Simulation summary

| compound | symmetry | case | observed | theory | ionization potential [eV] |
|---|---|---|---|---|---|
| Ag2S | Cmcm | (100) surface, 7.0 Å thin film | - | GGA-PBEsol | 5.01 |
| AlGaInSb3 | P3m1 | (11-20) surface, 4.4 Å thin film | - | GGA-PBEsol | 4.95 |
| TaAlO4 | C2/m | (100) surface, 11.6 Å thin film | - | HSE06@PBE | 8.83 |
| thortveitite-type In2Ge2O7 | C2/m | (110) surface, 10.5 Å thin film | - | DFT-LDA | 7.69 |
| AlAs | - | (110) surface, 22.3 Å thin film | AlAs (F-43m): ionisation energy 6 eV | HSE06@PBE | 5.73 |
| tetragonal SrTiO3 | I4/mcm | (100) surface, 5.5 Å film | SrTiO3 (cubic perovskite, Pm-3m): ionisation energy 7.5 eV ((001) face, photoelectron spectroscopy) | GGA-PBEsol | 5.55 |
| ZrO2 | - | (010)-cut slab, t ≈ 8 Å, outermost Zr atoms replaced with Hf | - | GGA-PBE | 3.87 |
| HfSe2 | P63/mmc | sheet, 4 layers | - | PBE+D3(BJ) | 5.73 |
| ordered AlP0.5As0.5 | R3m | (11-20) surface, 5.9 Å thin film | - | revTPSS | 5.51 |
| MgZn3S2Se2 | P3m1 | (11-20) surface, 10.0 Å film | - | HSE | 6.51 |
| wurtzite MgTe | P63mc | (10-10) surface, 16.0 Å film | - | DFT-LDA | 6.10 |
| AlGa2P2As | Cm | (010) surface, 3.9 Å thin film | - | PBE0@PBE | 6.42 |